First-principles data

Crystal  Symmetry  System  Theory  Result  measured
AlZn₃ScO₆  #160  at 3 GPa  evGW0@r2SCAN  calculated direct band gap 4.548 eV  -
Ga5Al3Se5S3  P3m1  at 1.5 GPa  HSE06+D3(BJ)  calculated direct band gap 2.338 eV  -
AlInAs₂  #156  -  r²SCAN  calculated direct band gap 1.076 eV  -
ScRbTe₂  #166  -  HSE12  calculated direct band gap 2.575 eV; harmonic mean of the directional hole effective masses 0.309 m₀  -
BiNbO4  P-1  -1% biaxial strain in the (010) plane  revTPSS  calculated direct band gap 2.576 eV  BiNbO4 (P-1): optical gap = 3.36 eV (at an unstated temperature, by diffuse reflectance, on a polycrystal)
Cs2Rb2KCuSb2  R-3m  +1% biaxial strain in the (10-10) plane  GW (G0W0 from r2SCAN)  calculated direct band gap 1.640 eV  -
Pb2SnO4  I4/mmm  on the lattice of Ba2SnO4  GGA-PBEsol  calculated direct band gap 2.027 eV  -
AlIn₃YN₅  #160  -  HSE  calculated direct band gap 1.333 eV; harmonic mean of the directional hole effective masses 0.528 m₀  -
M-type LuTaO4  C2/c  +2% biaxial strain in the (100) plane  B1WC  calculated direct band gap 5.739 eV  -
Si₃GeS₈  #121  -  revPBE0  calculated direct band gap 3.399 eV  -
Ag₃Na₂KO₆  #12  -  HSE  calculated direct band gap 2.213 eV  -
Ga7P3As3Sb  Imm2  -  HSE  calculated direct band gap 1.376 eV  -